DFT (r2SCAN) run on Fe2TiGa (space group Fm-3m), (311) surface finished: γ_surf = 1.84 J/m²
HSE06 with spin-orbit coupling run on KBiTe (space group P-3m1) finished: difference between the direct and fundamental band gaps (HSE06+SOC) = 0.08 eV, decrease in the HSE06 bandgap on including SOC = -0.62 eV, HSE06 band gap without SOC = 0.00 eV
B3LYP run on BaSrTi2O6 (space group P4/mmm) finished: theoretical Eg^dir = 3.76 eV, theoretical band gap with SOC = 3.53 eV, ρ = 5.51 g/cc, E_compound − E_competing phases = 18 meV atom⁻¹; vs measured: Ba0.5Sr0.5TiO3 (alloy, Pm-3m): optical gap 3.2 eV (film, spin-coated at 8000 rpm on Si, annealed at 850 C, Tauc plot from reflectance); BaSrTi2O6 (alloy, Pm-3m): smallest direct gap 3.96 eV (film, optical transmittance)
DFT (r2SCAN) run on CuV8O20 (space group Amm2) finished: E_form = -2.38 eV per atom
DFT (r2SCAN) run on MgMn3Ni4Sb4 (space group P-43m) finished: largest atomic magnetic moment = 3.91 μ_B, saturation magnetisation μ_0M_s = 0.67 T, magnitude of the spin polarization at the Fermi level = 38 %, E(lowest non-FM order) − E(FM) = 82 meV per magnetic atom
r²SCAN+rVV10 run on V2SiSe5 (space group C2/m) finished: E_form = -0.76 eV per atom
DFT (r2SCAN) run on SrGeO2 (space group Pbcm) finished: E_form = -2.32 eV per atom
r²SCAN+rVV10 run on Al2BiSb (space group P-4m2) finished: average volume per atom = 30.5 A^3/atom
DFT (r2SCAN) run on Co2Pd5PbSeS (space group I4mm) finished: minimum optical phonon frequency at q = 0 = 29 cm^-1, highest Γ-point phonon frequency without LO–TO splitting = 296 cm^-1
r²SCAN+rVV10 run on rocksalt aluminum antimonide, ISPIN = 1 finished: E_form = 0.03 eV per atom; vs measured: AlSb (zincblende, F-43m): formation enthalpy -50.2 kJ/mol (300 K)
DFT (r2SCAN) run on Er2Fe17H (space group R-3m) (remark: 4f moments left out) finished: magnetization M = 2.17 μB per atom
DFT (r2SCAN) run on Ti5TaC5 (space group C2/m) finished: ρ = 6.45 g/cc, E_compound − E_competing phases = 26 meV atom⁻¹, cohesion energy = 7.25 eV per atom, electronic DOS g(EF) = 0.34 per eV per atom
DFT (r2SCAN) run on Hf5Ti2B2 (space group Pmmn) (remark: the magnetic order is undecided) finished: magnetization M = 0.00 μB per atom
DFT-PBEsol run on Zr5C4Sb (space group P63/mmc) finished: magnetization M = 0.00 μB per atom
DFT (r2SCAN) run on Fe8BeB15 (space group P1) (remark: the magnetic order is undecided) finished: magnetization M = 0.03 μB per atom
hybrid DFT (HSE06) run on Sc2ZrSiP2S12 (space group P-1) finished: theoretical band gap = 2.31 eV
DFT (r2SCAN) run on low clinoenstatite magnesium metasilicate finished: average volume per atom = 10.4 A^3/atom; vs measured: volume 10.41 Å³/atom (diffraction)
DFT (r2SCAN) run on Fe4Ge3 (space group Cmcm) (remark: the magnetic order is undecided) finished: largest atomic magnetic moment = 2.67 μ_B, saturation magnetisation μ_0M_s = 0.00 T, magnitude of the spin polarization at the Fermi level = 0.00 %, E(lowest non-FM order) − E(FM) = -17 meV per magnetic atom
DFT (r2SCAN) run on Fe2MnSn (space group Cmcm) finished: magnetization M = 2.16 μB per atom; vs measured: Fe2MnSn (P63/mmc): saturation moment per atom 1.468 μB (polycrystal, 10 K)
r²SCAN+rVV10 run on MgBe4Se5 (space group Cc) finished: theoretical Eg^dir = 4.10 eV
DD-r²SCANH with spin-orbit coupling run on GeSi2O6 (space group C2) finished: smallest vertical gap relative to the band gap Eg, both from DD-r2SCANH = 0.18 eV
DFT (r2SCAN) run on CaCuNiTe3 (space group P3) finished: E_form = -0.69 eV per atom
r²SCAN+U run on Cu2CoScO5 (space group C2/m) finished: average volume per atom = 11.0 A^3/atom
DFT (r2SCAN) run on Mn3Pd2 (space group Immm) finished: largest atomic magnetic moment = 4.06 μ_B, saturation magnetisation μ_0M_s = 0.00 T, magnitude of the spin polarization at the Fermi level = 0.00 %, E(lowest non-FM order) − E(FM) = -208 meV per magnetic atom